Calculated properties

crystal & symmetry & experiment & functional & remark & calculated band gap [eV] \\
\hline
olivine-type SmNaGeO$_{4}$ & - & - & HSE & 4f levels left out & 5.38 \\
KSr3Cd2Ga3Ge18 & R3 & - & HSE & - & 0.41 \\
ordered NaCuSe$_{0.5}$S$_{0.5}$ & Pmmn & - & HSE & - & 1.40 \\
KGeSb & R3m & - & HSE & - & 0.86 \\
WGd$_{6}$O$_{12}$ & R$\bar{3}$ & - & HSE & - & 4.40 \\
NbNOF6 & P-1 & - & r2SCANh & - & 4.62 \\
MgYbB$_{24}$C$_{4}$ & Imm2 & - & r2SCANh & - & 0.86 \\
tetragonal sodium gallium telluride NaGaTe2 & #140 & - & DD-r2SCANH with spin-orbit coupling & - & 0.95 \\
GeAs & R3m & GeAs (monoclinic layered, C2/m): band gap 0.8 eV (single crystal, 77 K, scanning tunnelling spectroscopy) & HSE & - & 0.22 \\
La$_{2}$SrC$_{6}$ & P2$_{1}$/c & - & r²SCAN & - & 1.36 \\
Nb$_{2}$Cd$_{2}$O$_{7}$ & Fd$\bar{3}$m & - & HSE & - & 3.55 \\
YCu3Sc2S6 & Pnma & - & r²SCAN & - & 1.56 \\